Calculated properties

Formula; Space group; lab value; Method; Spin moment of Mn [μB]; Spin moment of Ni [μB]
half-Heusler MnNiSb; F-43m; ordered moment = 3.79 μB (for Mn, at 15 K, by polarised neutron scattering), ordered moment = 0.19 μB (for Ni, at 15 K, by polarised neutron scattering); RPBE; 3.70; 0.23